{"compound": "GaAlScN3", "space_group": "No. 15", "method": "PET-MAD-S 1.6 (machine-learned potential)", "remark": "without LO-TO splitting", "highest Γ-point phonon frequency [cm^-1]": 721}
{"compound": "InBi2ScO6", "space_group": "No. 148", "method": "DFT (PBEsol)", "remark": "without LO-TO splitting", "highest Γ-point phonon frequency [cm^-1]": 636}
{"compound": "Sn3TeSe3S2", "space_group": "No. 146", "method": "PET-OMAD-S (machine-learned potential)", "remark": "without LO-TO splitting", "highest Γ-point phonon frequency [cm^-1]": 285}
{"compound": "RuSrS3", "space_group": "No. 74", "method": "MACE-MPA-0 (machine-learned potential)", "remark": "doubtful: it relaxed to a cell whose proportions differ from the given one's by over 8%; without LO-TO splitting", "highest Γ-point phonon frequency [cm^-1]": 338}
{"compound": "stannite InZn2CuSe4", "system": "1.5 GPa", "method": "DFT (PBE)", "remark": "without LO-TO splitting", "highest Γ-point phonon frequency [cm^-1]": 216}
{"compound": "NbGe", "space_group": "F-43m", "method": "DFT (PBEsol)", "remark": "without LO-TO splitting", "highest Γ-point phonon frequency [cm^-1]": 260}
{"compound": "AlPS4", "space_group": "No. 112", "system": "+2.4% (001) biaxial strain", "method": "PBE+D3(BJ)", "remark": "without LO-TO splitting", "highest Γ-point phonon frequency [cm^-1]": 571}
{"compound": "α-GeTe", "system": "+0.8% (11-20) biaxial strain", "method": "DFT-LDA", "remark": "without LO-TO splitting", "highest Γ-point phonon frequency [cm^-1]": 141, "lab value": "unstrained GeTe (rhombohedral ferroelectric, R3m): highest zone-centre phonon 127 cm⁻¹ (Raman scattering)"}